Computed values

MgInSnSb (space group P4mm), -0.75% uniaxial strain along [001]
functional: HSE06 hybrid DFT
theoretical VBM–CBM gap: 0.00 eV

SnAsSe (space group Pnna, #52)
functional: B1WC
theoretical VBM–CBM gap: 2.00 eV

TaW₂Al (space group Fm3̄m, #225), on the lattice of TaW2Cu
functional: r2SCAN meta-GGA
theoretical VBM–CBM gap: 0.00 eV

MgZn2O3 (space group P3m1), +2.4% uniaxial strain along [11-20]
functional: GW (G₀W₀@r²SCAN)
theoretical VBM–CBM gap: 2.99 eV
observed: MgZn2O3 (alloy, P63mc): band gap = 3.99 eV (film, optical transmission)

Hf₂Co₃Ni₄ (space group C2/m, #12), -2.4% biaxial strain in the (010) plane, other dimensions held
functional: PBEsol+DMFT
theoretical VBM–CBM gap: 0.00 eV

Hg₆S₅Se (space group P31m, #157), on the lattice of Cd6S5Se
functional: GGA-PBEsol
theoretical VBM–CBM gap: 0.00 eV

Mn₂Ge (space group P6₃/mmc, #194), spins alternating (11-20) planes
functional: HSE12s
theoretical VBM–CBM gap: 0.00 eV

BaMn₂NP (space group Cmcm, #63), at 7.5 GPa
functional: PBEsol+DMFT
remark: not the ground state
theoretical VBM–CBM gap: 0.00 eV

Cd₂Zn₅S₅Se₂ (space group R3m, #160)
functional: HSE06 hybrid DFT
theoretical VBM–CBM gap: 2.43 eV

RbV2S2O (space group P4/mmm)
functional: HSE06 hybrid DFT
theoretical VBM–CBM gap: 0.00 eV

epsilon-Pu (space group Im-3m)
functional: vdW-DF-cx
remark: not the ground state
theoretical VBM–CBM gap: 0.00 eV
observed: band gap = 0 eV (ε, bcc, metallic, no gap)

TaGe₂ (space group P6₂22, #180)
functional: HSE06 hybrid DFT
theoretical VBM–CBM gap: 0.00 eV
observed: band gap = 0 eV (C40, a metal, no gap)

NiAgCu₅ (space group R3m, #160), +2% biaxial strain in the (0001) plane, other dimensions held
functional: HSE06 hybrid DFT
theoretical VBM–CBM gap: 0.00 eV

Fe2Pd3Ni3 (space group Pmmm), -3% biaxial strain in the (001) plane, other dimensions held
functional: HISS
theoretical VBM–CBM gap: 0.00 eV

SiGeO4 (space group P-3m1)
functional: HSE06 hybrid DFT
theoretical VBM–CBM gap: 5.26 eV

Mo₈Cr (space group I4/mmm, #139), -2% biaxial strain in the (001) plane
functional: HSE06 hybrid DFT
theoretical VBM–CBM gap: 0.00 eV